tetragonal LiFeP [P4/nmm, no. 129] was studied in rSCAN, where its density of states within about 0.2 eV of the Fermi level equals 0.483 states/eV per atom.

trigonal Ru2RhAl3 [P-3m1, no. 164] was studied in rev-vdW-DF2, where its density of states within about 0.2 eV of the Fermi level equals 0.514 states/eV per atom.

rhombohedral MgFeO3 [R-3, no. 148] was studied in r²SCAN+rVV10, where its density of states within about 0.2 eV of the Fermi level equals 0.586 states/eV per atom, its spin polarisation near the Fermi level equals -100 % and its largest spin moment on one atom equals 1.762 μB.

trigonal NbMoS3Se [P3m1, no. 156] (at 1.5 GPa) was studied in PBE+D3(BJ), where its density of states within about 0.2 eV of the Fermi level equals 0.463 states/eV per atom.

Within LAK, trigonal Ta3NbC4 [P3m1, no. 156] (on the lattice of Ta3NbN4) is found to have a density of states within about 0.2 eV of the Fermi level of 0.626 states/eV per atom.

Within r²SCAN, CeAg2Ge2 [I4/mmm] (on the lattice of CeNi2Ge2) (remark: doubtful) is found to have a density of states within about 0.2 eV of the Fermi level of 0.845 states/eV per atom.

Within r²SCAN+SOC, Nb2CGe MAX phase [P6_3/mmc, no. 194] is found to have a density of states within about 0.2 eV of the Fermi level of 0.333 states/eV per atom.

Within r²SCAN+rVV10, IrTe2 [P-3m1] is found to have a density of states within about 0.2 eV of the Fermi level of 0.577 states/eV per atom and a mean Fermi velocity of 5.572 10⁵ m/s.

Within r²SCAN, rhombohedral Hf4TiC2N3 [R3m, no. 160] (+1.5% uniaxial strain along [0001], other dimensions held) is found to have a density of states within about 0.2 eV of the Fermi level of 0.252 states/eV per atom, an energy relative to the unstrained cell of 4.066 meV/atom and a uniaxial stress, positive in tension of 7.348 GPa.

Within GGA-PBEsol, orthorhombic FeCo3 [Pmmm, no. 47] is found to have a density of states within about 0.2 eV of the Fermi level of 1.001 states/eV per atom, a mean Fermi velocity of 3.047 10⁵ m/s, a spin polarisation near the Fermi level of -55.64 %, a largest spin moment on one atom of 2.440 μB, a Drude plasma energy (mean over directions) of 6.322 eV and a resistivity times mean free path, ρλ (mean over directions) of 6.234 10⁻¹⁶ Ω m².

monoclinic CoNiGeSi [P2_1, no. 4] (-2% biaxial strain in the (001) plane) was studied in revPBE, where its density of states within about 0.2 eV of the Fermi level equals 0.432 states/eV per atom.

KLaTa2O6 [P4/mmm] (on the lattice of KLaV2O6) was studied in GGA-PBE, where its density of states within about 0.2 eV of the Fermi level equals 0.255 states/eV per atom.

Within PBE+rVV10L, monoclinic HfTaTiSi6 [P2, no. 3] is found to have a density of states within about 0.2 eV of the Fermi level of 0.281 states/eV per atom.

orthorhombic PtGe was studied in r²SCAN, where its density of states within about 0.2 eV of the Fermi level equals 0.218 states/eV per atom.

orthorhombic In3B5C [Amm2, no. 38] was studied in RPBE, where its density of states within about 0.2 eV of the Fermi level equals 0.239 states/eV per atom.

Within GGA-PBE, orthorhombic TiWSi4 [Amm2, no. 38] (-0.8% biaxial strain in the (001) plane) is found to have a density of states within about 0.2 eV of the Fermi level of 0.582 states/eV per atom, an energy relative to the unstrained cell of 1.867 meV/atom and a mean in-plane stress, positive in tension of -2.196 GPa.

cubic BaMoO3 was studied in GGA-PBE, where its density of states within about 0.2 eV of the Fermi level equals 0.377 states/eV per atom.

Within GGA-PBEsol, W3Re [Pm-3n] (-3% biaxial strain in the (001) plane) is found to have a density of states within about 0.2 eV of the Fermi level of 0.760 states/eV per atom, an energy relative to the unstrained cell of 66.74 meV/atom and a mean in-plane stress, positive in tension of -24.29 GPa.

Within DFT-LDA, WMoP2Br2 [P-6m2] (on the lattice of WMoP2Cl2) is found to have a density of states within about 0.2 eV of the Fermi level of 0.763 states/eV per atom.

Within GGA-PBEsol, orthorhombic Hg2PbP2 [Cmcm, no. 63] (remark: doubtful) is found to have a density of states within about 0.2 eV of the Fermi level of 0.292 states/eV per atom.

Within GGA-PBEsol, NbSi4C5 [R3m] is found to have a density of states within about 0.2 eV of the Fermi level of 0.254 states/eV per atom.

A 2D slab of SbVTe4 (+3% uniaxial strain in its plane, at right angles to a shortest lattice vector, other dimensions held) was studied in GGA-PBE, where its density of states within about 0.2 eV of the Fermi level equals 0.505 states/eV per atom, its spin polarisation near the Fermi level equals 29.21 %, its largest spin moment on one atom equals 1.300 μB and its uniaxial stress, positive in tension equals 1.487 N/m.

rock salt InTe was studied in GGA-PBE, where its density of states within about 0.2 eV of the Fermi level equals 0.507 states/eV per atom.

V3Mn3Ga2N2 [P-4m2] was studied in GGA-PBE, where its density of states within about 0.2 eV of the Fermi level equals 0.859 states/eV per atom, its spin polarisation near the Fermi level equals -3.48 % and its largest spin moment on one atom equals 1.876 μB.

Within GGA-PBE, A15 Mo3Ga [Pm-3n, no. 223] (+1.5% uniaxial strain along [001]) is found to have a density of states within about 0.2 eV of the Fermi level of 0.466 states/eV per atom, an energy relative to the unstrained cell of 3.620 meV/atom and a uniaxial stress, positive in tension of 5.204 GPa.

Within BLYP, PbFeO3 [Pm-3m] is found to have a density of states within about 0.2 eV of the Fermi level of 0.259 states/eV per atom, a spin polarisation near the Fermi level of -19.73 % and a largest spin moment on one atom of 2.623 μB. In experiments on PbFeO3 (charge-ordered orthorhombic perovskite superstructure, Cmcm), the ordered moment is 3.8 μB (for Fe, 2 K, neutron powder diffraction).

Within SCAN, hexagonal SrSn2 [P6/mmm, no. 191] (on the lattice of SrGa2) is found to have a density of states within about 0.2 eV of the Fermi level of 0.504 states/eV per atom.

Within GGA-PBE, orthorhombic VSnS4 [Cmmm, no. 65] is found to have a density of states within about 0.2 eV of the Fermi level of 0.365 states/eV per atom, a spin polarisation near the Fermi level of 67.34 % and a largest spin moment on one atom of 1.105 μB.

Within DFT-LDA, B20 MnSi [P213] is found to have a density of states within about 0.2 eV of the Fermi level of 0.682 states/eV per atom, a spin polarisation near the Fermi level of -40.25 % and a largest spin moment on one atom of 1.101 μB. As measured, it has an ordered moment of 0.4 μB (B20, for Mn, approximate, low-temperature helical phase).

rhombohedral FeNi [R-3m, no. 166] was studied in GGA-PBE, where its density of states within about 0.2 eV of the Fermi level equals 0.904 states/eV per atom, its mean Fermi velocity equals 3.470 10⁵ m/s, its spin polarisation near the Fermi level equals -60.83 % and its largest spin moment on one atom equals 2.531 μB. Measurements on FeNi (alloy, Fm-3m) find an ordered moment of 2.6 μB (for Fe, neutron diffuse scattering).

TiTaSiGe [Cm] (+5.4% shear strain between [001] and [010]) was studied in r²SCAN, where its density of states within about 0.2 eV of the Fermi level equals 0.450 states/eV per atom and its mean Fermi velocity equals 4.668 10⁵ m/s.

Within r²SCAN, orthorhombic PdPtSi2 [Pmn2_1, no. 31] is found to have a density of states within about 0.2 eV of the Fermi level of 0.249 states/eV per atom.